| formula | space group | system | theory | remark | result | expt. |
|---|---|---|---|---|---|---|
| Ag2CuSnSe4 | I-4 | neutral Sn vacancy, 32-atom cell, from the pure elements | HSE | doubtful: it includes the strain energy of another functional's geometry | defect formation energy 5.00 eV | - |
| NiCu2Al | P4/mmm | Zn_Al, Zn doping level: 12.5% | HSE | - | density of states within about 0.4 eV of the Fermi level 0.320 states/eV per atom | - |
| ordered LiZn0.5Cd0.5As | P-4m2 | - | HSE | - | calculated band gap 1.03 eV | - |
| ordered Hg0.5Mg0.25Zn0.25Se | I-4 | - | LDA | doubtful: the gap is so narrow that the bands may be inverted | mean electron mass 0.04 electron masses | - |
| YMnC2 | P6_3/mmc | Ge_C, 1-in-16 replacement | PBEsol+DMFT | - | largest lasting moment of a d shell in the paramagnet 2.477 μB; largest instantaneous moment of a d shell 2.925 μB | - |
| Yb5Si3 | P6_3/mcm | (10-11) surface plane, 11.9-Å-thick slab | MS-PBEl | - | density of states within about 0.2 eV of the Fermi level 0.596 states/eV per atom | - |
| ScSCl | Pmmn | sheet, 1 layer | HSE06+D3 | - | electron affinity 4.16 eV | - |
| 4H hexagonal Ag | - | - | vdW-DF3-opt1 | - | density of states within about 0.4 eV of the Fermi level 0.270 states/eV per atom | - |
| WAl5 | P6322 | Ta substituting for W, 1 in 6 | LDA | doubtful: it includes the strain energy of another functional's geometry | substitution energy -0.20 eV | - |
| orthorhombic BaSi2 | - | vanadium-on-Si substitution (site 2 of 3), 1-in-16 replacement | r²SCAN | - | net spin moment of the cell 3 μB; largest spin moment on one atom 2.501 μB | - |
| ordered InP0.75As0.125Sb0.125 | Pm | neutral In_i, 32-site supercell | r²SCAN | - | largest shift of a host atom 0.330 Å | - |
| Hf2ZrNbN4 | P-6m2 | (11-20) surface, 7.7 Å film | HISS | doubtful: it includes the strain energy of another functional's geometry | surface energy 2.51 J/m² | - |
| YPtPdIn | F-43m | (110) surface plane, 4.7-Å-thick slab | PET-MAD-S 1.6 (machine-learned potential) | - | surface energy 0.97 J/m² | - |
| PbGeTeO6 | P312 | (11-20) surface plane, 5.1-Å-thick slab | LDA | - | ionization potential 6.65 eV | - |
| Y2NO | R-3m | - | SevenNet-0 (machine-learned potential) | - | bulk modulus 159 GPa | - |
| SnGe9Si2 | Cm | As_Ge (site 4 of 9), 1-in-27 replacement | PET-MAD-S 1.6 (machine-learned potential) | - | substitution energy 0.36 eV | - |
| Cu6NbWTe8 | P-4m2 | - | SG4 | - | density of states within about 0.4 eV of the Fermi level 0.575 states/eV per atom | - |
| La6AlCrO2 | Fm-3m | - | r²SCAN | doubtful: two programs disagree under PBEsol | density of states within about 0.4 eV of the Fermi level 0.837 states/eV per atom; Young's modulus (Hill average) 85.28 GPa; largest spin moment on one atom 4.063 μB; energy of mixing from La3AlO and La3CrO in the Pm-3m structure 13.68 meV/atom; Poisson's ratio (Hill average) 0.280; longitudinal speed of sound in a polycrystal 4.239 km/s | - |
| Ba2Ag | I4/mmm | (100) surface, 12.2 Å film | HSE | - | work function 2.59 eV | - |
| Ca2ZrO4 | Pbam | (010) surface plane, 9.8-Å-thick slab | r2SCAN+D3(BJ)-ATM | - | electron affinity 1.21 eV | - |
| Zn2OS | I-42d | (110) surface plane, 3.5-Å-thick slab | r2SCAN+rVV10 | - | surface energy 0.63 J/m² | - |
| SrAuAg | Pnma | La_Sr, 1-in-8 replacement | r²SCAN | - | density of states within about 0.4 eV of the Fermi level 0.392 states/eV per atom | - |
| CrZrTaC3 | Imm2 | - | MACE-MPA-0 (machine-learned potential) | - | energy of formation -0.43 eV per atom | - |
| BaSr2ReO6 | I4/m | - | GGA-PBEsol | - | net moment 0.07 μB per atom | - |
| ordered Ga0.375Al0.625P0.875As0.125 | R3m | neutral Ga_i, 48-site supercell | HSE | doubtful | net spin moment of the cell 0.999 μB | - |
| ordered ZnS0.25Se0.75 | Cm | - | SevenNet-0 (machine-learned potential) | - | energy of formation -0.74 eV per atom | - |
| Pb5CdS3Se3 | Pmm2 | neutral Pb vacancy (site 4 of 5), 24-atom cell, from the pure elements | r2SCAN+rVV10 | doubtful: it includes the strain energy of another functional's geometry | defect formation energy 2.70 eV | - |
| Zr4As3N | Pm-3m | - | r²SCAN | - | energy of formation -1.06 eV per atom | - |
| monoclinic ZrO2 | P21/c | Ca substituting for Zr, 1 in 8 | HSE | - | calculated widest gap near the Fermi level 3.349 eV; calculated gap between filled and empty levels 1.671 eV; net spin moment of the cell 2 μB; largest spin moment on one atom 0.695 μB | undoped ZrO2 (P21/c): band gap 5.5 eV |
| LiH2N | C2/c | 2D sheet, 3 layers thick | rVV10 | - | ionization potential 4.46 eV | - |
| PbCdS2 | P1 | neutral S_Pb (site 3 of 3), 24-atom supercell, referenced to the pure elements | r2SCAN+rVV10 | - | defect formation energy 2.22 eV | - |
| ZrTi2TaGe2 | P4mm | Mn_Ti, 1-in-8 replacement | r2SCAN+rVV10 | - | spin polarisation near the Fermi level 6.33 %; net spin moment of the cell 1.366 μB; largest spin moment on one atom 1.914 μB | - |